crystal; symmetry; system; experimental value; functional; remark; total magnetic moment per atom [Bohr magnetons per atom]
Mo5S2Se6Te2; P3m1, No. 156; in the Hf5S2Se6Te2 lattice; -; rVV10; doubtful; 0.53
HgNi2FeN; P4/mmm, No. 123; -; -; vdW-DF-C09; -; 0.45
IrCo; Fddd; -; -; DFT (r2SCAN); -; 0.93
MoSrF6; P312, No. 149; -; -; PBEsol+U; -; 0.25
PdNi2Al; P4/mmm; at 2.5 GPa; -; LDA (VWN); -; 0.12
FeMn3B4; Pm, No. 6; -; -; DFT (PBEsol); -; 0.85
Ti4Cd3Hg; I4/mmm; -; -; BEEF-vdW; -; 0.52
MoCo4Al3; P4/mmm; -; -; mTASK; -; 0.40
NiC2N2S2; C2/m, No. 12; -; -; r2SCAN+rVV10; -; 0.29
Zn2Ni2CoFe3N2; Fmmm, No. 69; -; -; r2SCAN+rVV10; -; 0.90
Al4Co2Fe; I4/mmm, No. 139; -; -; DFT (r2SCAN); doubtful; 0.03
FeSn2; I4/mcm; -; -; vdW-DF-C09; not the ground state; 0.56
NiMnO2; Cmmm, No. 65; at 4 GPa; -; MN15-L; doubtful; 1.64
D019 Fe3Sn; P63/mmc; +2.4% biaxial strain in the (0001) plane; Fe3Sn (P63/mmc): net moment 1.7 μB/atom (at 2 K, by SQUID magnetometry, on a single crystal); DFT-LDA; -; 1.54
AgCu2Ni9; C2/m, No. 12; -; -; DFT-LDA; -; 0.38
Pt5Ce; P6/mmm, No. 191; -; -; DFT (PBEsol); -; 0.07